Simulation summary

Task: estimate the HSE result for Ti₂IrRh intermetallic [Cmcm] (remark: doubtful: it includes the strain energy of another functional's geometry).
Answer: ΔE_f -1.03 eV per atom

Q: What does optB88-vdW give for the (100) surface of La4HfAs5 [I4] (9.4 Å film) (remark: doubtful)?
A: The DOS within ~0.2 eV of E_F is 0.396 states/eV per atom.

Q: What does rMS-RPBEl give for the (1 0 0) surface of H₂InPO₅ [P1̄] (10.4 Å film)?
A: The calculated band gap E_g is 2.10 eV.

Task: estimate the HSE result for the platinum telluride PtTe [R3̄m].
Answer: DOS within ~0.4 eV of E_F 0.379 states/eV per atom

Task: estimate the r²SCAN result for the neutral As(P) defect in CaNi₄AsP₂ [P4/mmm] (32-atom cell).
Answer: DOS within ~0.4 eV of E_F 0.602 states/eV per atom

Q: What does rVV10 give for the Ga(Sn) defect in SnPtS₂Te₂ [P3m1] (25% Ga)?
A: The DOS within ~0.4 eV of E_F is 0.316 states/eV per atom.

Task: estimate the N12-SX result for the P(O) defect (site 3 of 8) in triclinic BiTaO₄ (1 in 16).
Answer: calculated widest DOS gap near the Fermi level E_F 1.877 eV, calculated highest occupied to lowest unoccupied eigenvalue gap 1.877 eV, net magnetic moment of the simulation cell (spin only) 1 Bohr magnetons and largest on-site spin moment 0.372 Bohr magnetons
When undoped BiTaO4 (P-1) is measured, the band gap is 3.06 eV (powder, UV-vis diffuse reflectance).

Q: What does HSE give for the barium strontium chromium oxide BaSrCrO₄ [P2₁/m] (remark: doubtful)?
A: The reciprocal of the direction-averaged inverse hole effective mass is 5.181 mₑ.